Q: What does DFT-LDA give for SrGeCO (P3m1)?
A: The volume is 15.6 Å³ per atom.

Q: What does DFT (PBE) give for HgZnSeTe (P3m1)?
A: The volume is 30.0 Å³ per atom.

Task: estimate the DFT (r2SCAN) result for ordered Sr₀.₅Ca₀.₅RuO₃ (I-42m) (+2% [100] uniaxial strain).
Answer: volume 11.9 Å³ per atom

Measurements on SnO2 (P42/mnm) find a volume of 11.92 Å³/atom (diffraction).
Q: What does DFT-LDA give for SnO₂ (P3₁21)?
A: The volume is 14.7 Å³ per atom.

Q: What does PET-MAD-S 1.6 (machine-learned potential) give for ordered Al₀.₅Ga₀.₅P₀.₅As₀.₂₅Sb₀.₂₅ (Cm) ((100)-plane biaxial strain: -1.5%)?
A: The volume is 22.5 Å³ per atom.

Task: estimate the DFT (PBEsol) result for InPb (R-3m).
Answer: volume 28.0 Å³ per atom

Task: estimate the DFT-LDA result for ordered In₀.₅Al₀.₅P₀.₅Sb₀.₅ (R3m) ((0001)-plane biaxial strain: +2%).
Answer: volume 27.3 Å³ per atom

Q: What does MACE-MPA-0 (machine-learned potential) give for SrTi₃O₆ (R32)?
A: The volume is 11.6 Å³ per atom.

Task: estimate the DFT (PBEsol) result for Ni₃Al₄ (R-3m).
Answer: volume 13.0 Å³ per atom

Q: What does MACE-MPA-0 (machine-learned potential) give for ordered Sn₀.₃Si₀.₂Ge₀.₅ (R3m) (-0.8% [0001] uniaxial strain)?
A: The volume is 25.8 Å³ per atom.

Task: estimate the DFT (r2SCAN) result for ordered Mg₀.₂₅Cd₀.₁₂₅Zn₀.₆₂₅O (Cm) ((001)-plane biaxial strain: +0.5%).
Answer: volume 12.4 Å³ per atom

Q: What does DFT-LDA give for HfTi₃AlN₃ (P-3m1)?
A: The volume is 11.4 Å³ per atom.

Task: estimate the MACE-MPA-0 (machine-learned potential) result for SnPbTi2O6 (P4mm).
Answer: volume 14.6 Å³ per atom

Experimentally, NaO (P-62m) has a volume of 12.40 Å³/atom (diffraction).
Q: What does DFT (r2SCAN) give for NaO (P4/mmm)?
A: The volume is 10.2 Å³ per atom.

Task: estimate the PET-OMat-S (machine-learned potential) result for TaNbCN (Pmm2) (+1% [010] uniaxial strain).
Answer: volume 11.4 Å³ per atom

When unstrained Cu3Sn (Pmmn) is measured, the volume is 14.05 Å³/atom (diffraction).
Task: estimate the PET-OMAD-S (machine-learned potential) result for epsilon-Cu3Sn (Pmmn) (-0.75% biaxial strain in the (001) plane).
Answer: volume 13.7 Å³ per atom

Experiment gives BaTiO3 (Amm2) a volume of 12.87 Å³/atom (diffraction).
Task: estimate the SevenNet-l3i5+D3(BJ) (machine-learned potential) result for BaTiO3 (Amm2).
Answer: volume 13.1 Å³ per atom

Q: What does DFT (PBEsol) give for Sr2ZrTiO6 (Pmm2)?
A: The volume is 13.1 Å³ per atom.

Q: What does WC give for ordered BaZr₀.₅Hf₀.₅O₃ (P4/mmm)?
A: The volume is 14.5 Å³ per atom.

When YNbO4 (C2/c) at ambient pressure is measured, the volume is 12.22 Å³/atom (diffraction).
Task: estimate the PET-MAD-S 1.6+D3(BJ) (machine-learned potential) result for YNbO₄ (I-4m2) (at a pressure of 12 GPa).
Answer: volume 13.7 Å³ per atom

Q: What does DFT (PBEsol) give for Nb₂MoO₆ (P4₂/mnm) (-0.75% [001] uniaxial strain)?
A: The volume is 11.3 Å³ per atom.

Q: What does DFT (PBEsol) give for Pb₂MnFeO₆ (P4/mmm)?
A: The volume is 11.2 Å³ per atom.

Task: estimate the GFN1-xTB (tight binding) result for ordered In₀.₅Ga₀.₂₅Al₀.₂₅N (Cm) (+1.5% [100] uniaxial strain).
Answer: volume 15.0 Å³ per atom

Q: What does DFT (r2SCAN) give for La₃AgGeS₇ (P6₃)?
A: The volume is 23.3 Å³ per atom.

Task: estimate the DFT (r2SCAN) result for RuCo₂Si₆ (P-3m1) ((11-20)-plane biaxial strain: -1%).
Answer: volume 13.1 Å³ per atom

Q: What does DFT (PBEsol) give for PtMnSi (F-43m)?
A: The volume is 15.7 Å³ per atom.

Q: What does SCAN give for Mg₂AsI (R3m) (+1.5% [11-20] uniaxial strain)?
A: The volume is 31.9 Å³ per atom.

Task: estimate the PET-MAD-S 1.6 (machine-learned potential) result for CdZn5O6 (Cm) (+2.4% biaxial strain in the (100) plane).
Answer: volume 12.7 Å³ per atom

Q: What does DFT-LDA give for GeCO₄ (C2) (at a pressure of 5 GPa) (remark: doubtful: it relaxed to a cell whose proportions differ from the given one's by over 8%)?
A: The volume is 11.4 Å³ per atom.

Q: What does PBE+D3(BJ) give for SiSSe (P3m1)?
A: The volume is 19.3 Å³ per atom.

Q: What does rev-vdW-DF2 give for WVS₂Se₂ (P-6m2)?
A: The volume is 18.9 Å³ per atom.

Q: What does vdW-DF2 give for HfTaC₂ (R-3m)?
A: The volume is 12.5 Å³ per atom.